compound, symmetry, case, method, remark, result, expt.
Cu2ReMoO6, R-3, -, MACE-MPA-0 (machine-learned potential), -, bulk modulus 166 GPa, -
trigonal Sc3Ga5BAl3N12, "P31m, #157", -3% (10-10) biaxial strain, DFT (r2SCAN), -, c-axis lattice parameter 10.00 Å; density ρ 4.703 g/cm³; ⟨d_NN⟩ 1.849 Å; minimum first-shell coordination distance d_min of Ga 1.880 Å; longest Ga bond length in the first coordination shell 2.064 Å; ε_zz (z normal to the (10-10) plane) 2.590 %, -
tetragonal hafnium germanate, "I-4m2, #119", -, CHGNet 0.3.0 (machine-learned potential), -, bulk modulus 185 GPa, HfGeO4 (I41/a): bulk modulus 242 GPa (high-pressure angle-dispersive powder X-ray diffraction)
Si4C3Ge, P3m1, -, rev-vdW-DF2, -, lattice constant a 3.044 Å; c-axis lattice parameter 13.35 Å; density ρ 3.426 g/cm³; ⟨d_NN⟩ 1.956 Å; minimum first-shell coordination distance d_min of Si 1.873 Å; longest Si bond length in the first coordination shell 1.901 Å, -
hexagonal CdZn2Te3, "P6_3mc, #186", -, DFT (r2SCAN), -, hole eff. mass (directional harmonic avg.) 0.282 m_e, -
orthorhombic ScNbN2O, "Cmmm, #65", -1% [010] uniaxial strain, DFT (PBE), -, ε(0) 37.0, -
rhombohedral Li2BiNbO6, "R-3, #148", -, PET-OMat-S (machine-learned potential), without LO-TO splitting, highest Γ-point phonon frequency 725 cm-1, -
orthorhombic In2GaSb3, "Imm2, #44", -, DFT (r2SCAN), without LO-TO splitting, highest Γ-point phonon frequency 205 cm-1, -
trigonal WReS3Se, "P3m1, #156", -, DFT (LDA), -, atomic volume 17.3 Å³/atom, -
Cu3AuCl4, I4/mmm, -, PET-OMat-S (machine-learned potential), -, wavenumber of the lowest-lying optical phonon at the Brillouin zone centre (negative if imaginary) -71.56 cm-1, -
HfNCl, R-3m, -, r2SCANh, -, calculated lowest direct bandgap 3.629 eV, "smallest direct gap 4.0 eV (powder, optical spectroscopy)"
orthorhombic MgW, "Cmmm, #65", +1.5% (001) biaxial strain, DFT (PBEsol), -, wavenumber of the lowest-lying optical phonon at the Brillouin zone centre (negative if imaginary) 108.3 cm-1, -
rhombohedral CuFeC2O6, "R-3, #148", -, r2SCAN+rVV10, -, maximum atom-resolved spin moment 3.777 μ_B, -
rhombohedral Al4PAs2Sb, "R3m, #160", +0.5% [0001] uniaxial strain, DFT (PBEsol), -, strain energy per atom 0.210 meV per atom; applied uniaxial stress (σ > 0 for tension) 0.601 GPa, -
monoclinic BiSb3Se4Te2, "Pm, #6", +1.5% (001) biaxial strain, TPSS, doubtful: the gap is so narrow that the bands may be inverted, hole eff. mass (directional harmonic avg.) 0.116 m_e, -
PtPdSi, Amm2, -0.8% biaxial strain in the (001) plane, DFT (PBEsol), -, calculated band gap E_g 0.00 eV, -